r²SCAN predicts that Cl<sub>3</sub>CoTl [P6<sub>3</sub>/mmc, No. 194] (biaxial ε<sub>∥</sub> = -0.8%, (10-10) plane) (remark: doubtful: the cells may be in different spin or electronic states, so their differences needn't come from the stated change; without LO-TO splitting) has a highest phonon wavenumber at q = 0 (without LO–TO splitting) of 289 cm^-1. GGA-PBEsol gives CdCu<sub>3</sub>Y<sub>2</sub> [P4mm, No. 99] (remark: without LO-TO splitting) a highest phonon wavenumber at q = 0 (without LO–TO splitting) of 197 cm^-1. r²SCAN predicts that ordered Ta<sub>0.5</sub>Nb<sub>0.5</sub>Ru<sub>2</sub>Ni [I4/mmm, No. 139] (remark: without LO-TO splitting) has a highest phonon wavenumber at q = 0 (without LO–TO splitting) of 253 cm^-1. PET-OMAD-S (machine-learned potential) predicts that LaLiPtSn [F-43m, No. 216] (remark: without LO-TO splitting) has a highest phonon wavenumber at q = 0 (without LO–TO splitting) of 271 cm^-1. r²SCAN gives BaLaNO [R3m, No. 160] (biaxial ε<sub>∥</sub> = +1%, (10-10) plane) (remark: without LO-TO splitting) a highest phonon wavenumber at q = 0 (without LO–TO splitting) of 449 cm^-1. PET-OMat-S (machine-learned potential) gives Ga<sub>2</sub>GeMgN<sub>4</sub> [I-42m, No. 121] (remark: without LO-TO splitting) a highest phonon wavenumber at q = 0 (without LO–TO splitting) of 680 cm^-1. MACE-MPA-0 (machine-learned potential) predicts that HfO<sub>4</sub>Si [P6<sub>3</sub>mc, No. 186] (remark: without LO-TO splitting) has a highest phonon wavenumber at q = 0 (without LO–TO splitting) of 1016 cm^-1. When HfO4Si (I41/amd) is measured, the highest zone-centre phonon is 1022 cm⁻¹ (powder, Raman spectroscopy). GGA-PBEsol gives In3Ga5P2As6 [R3m] (+0.8% biaxial strain in the (0001) plane) (remark: without LO-TO splitting) a highest phonon wavenumber at q = 0 (without LO–TO splitting) of 346 cm^-1. r²SCAN predicts that F<sub>4</sub>O<sub>2</sub>OsRb<sub>2</sub> [C2/m, No. 12] (under +2.25% shear between [010] and [100]) (remark: without LO-TO splitting) has a highest phonon wavenumber at q = 0 (without LO–TO splitting) of 955 cm^-1. GGA-PBEsol predicts that trigonal In4GaAlN6 [P3m1] (remark: without LO-TO splitting) has a highest phonon wavenumber at q = 0 (without LO–TO splitting) of 751 cm^-1. GGA-PBEsol predicts that AlPtRuZn [F-43m, No. 216] (remark: without LO-TO splitting) has a highest phonon wavenumber at q = 0 (without LO–TO splitting) of 305 cm^-1. MACE-MPA-0 (machine-learned potential) gives MgCdSn2O6 [R3] (remark: without LO-TO splitting) a highest phonon wavenumber at q = 0 (without LO–TO splitting) of 670 cm^-1. rVV10 gives 2H-Se<sub>2</sub>Ta (uniaxial strain ε = -1.6% along [1-100]) (remark: without LO-TO splitting) a highest phonon wavenumber at q = 0 (without LO–TO splitting) of 252 cm^-1. GGA-PBEsol predicts that In<sub>3</sub>Li [I4/mmm, No. 139] (remark: without LO-TO splitting) has a highest phonon wavenumber at q = 0 (without LO–TO splitting) of 229 cm^-1. GGA-PBEsol gives Ba2Sc2O5 [P4/mmm] (at 3 GPa) (remark: without LO-TO splitting) a highest phonon wavenumber at q = 0 (without LO–TO splitting) of 760 cm^-1. PET-OMat-S (machine-learned potential) predicts that Ga<sub>4</sub>Pt<sub>2</sub>ScSr [Amm2, No. 38] (remark: without LO-TO splitting) has a highest phonon wavenumber at q = 0 (without LO–TO splitting) of 217 cm^-1.